First-principles data

When TiSiO4 (space group I-4m2) is calculated with MACE-MPA-0 (machine-learned potential), the bulk modulus is 207 GPa.

We ran MACE-MPA-0+D3(BJ) (machine-learned potential) on LuHfTaO6 (lutetium hafnium tantalum oxide) (space group P4_2nm) and found that its lowest optical phonon at the zone centre (negative if imaginary) is 68.23 cm⁻¹.

When Al2GeTe (space group I-42d) is calculated with PET-MAD-S 1.6 (machine-learned potential), the lowest optical phonon at the zone centre (negative if imaginary) is 80.54 cm⁻¹.

When intermetallic Ti3WIr2 (space group P4/mmm) is calculated with GGA-PBEsol, the density of states within about 0.2 eV of the Fermi level is 0.701 states/eV per atom, the Drude plasma energy (mean over directions) is 3.915 eV, the Drude plasma energy (in the basal plane) is 4.254 eV, the Drude plasma energy (along c) is 3.128 eV, the resistivity times mean free path, ρλ (mean over directions) is 12.95 10⁻¹⁶ Ω m² and the resistivity times mean free path, ρλ (in the basal plane) is 10.65 10⁻¹⁶ Ω m².

In experiments on unstrained VPt3 (Pm-3m), the saturation moment per atom is 0.025 μB (4.2 K, high-field magnetization to 150 kOe). We ran r2SCAN+SOC on VPt3 (space group Pm-3m) (-3% uniaxial strain along [001]) and found that its net magnetic moment is 0.34 μB/atom.

When BaBi2Te4 (space group R-3m) is calculated with r2SCAN+rVV10, the volume is 37.1 Å³/atom.

We ran mBEEF on intermetallic TiTa2Nb2 (space group C2/m) and found that its density of states within about 0.2 eV of the Fermi level is 1.462 states/eV per atom.

When Pt3Cu5 (space group R-3m) is calculated with HISS, the computed band gap is 0.00 eV.

We ran BLYP on CaCu2SiS4 (space group I-42m) (remark: doubtful: it relaxed to a cell whose proportions differ from the given one's by over 8%) and found that its computed band gap is 1.58 eV.

When GeC (space group P4_2/mnm) (keeping the SiC lattice) is calculated with GAM (remark: without LO-TO splitting), the highest zone-center phonon frequency is 975 cm-1.

We ran RPA@r2SCAN on MoSi (molybdenum silicide) (space group Pm-3m) and found that its formation energy is -0.04 eV/atom.

We ran r2SCAN+D3(BJ) on Ba2SrIn2AsP3 (space group Cm) and found that its computed band gap is 0.54 eV.

We ran PET-OMat-S (machine-learned potential) on intermetallic Zr2Pd4ZnAl (space group P-3m1) and found that its bulk modulus is 139 GPa.

In experiments on unstrained ZrO2 (P42/nmc), the volume is 11.16 Å³/atom (diffraction). We ran GGA-PBEsol on t-ZrO2 (uniaxially strained by -1% along [001]) and found that its volume is 11.0 Å³/atom.

We ran HSE on Ge2SiC (space group R3m) and found that its volume is 16.5 Å³/atom.

When CaZnMg2O4 (space group Pmm2) is calculated with PET-MAD-S 1.6+D3(BJ) (machine-learned potential), the energy of mixing from CaMgO2 and ZnMgO2 in the Pmmn structure is 28.65 meV/atom.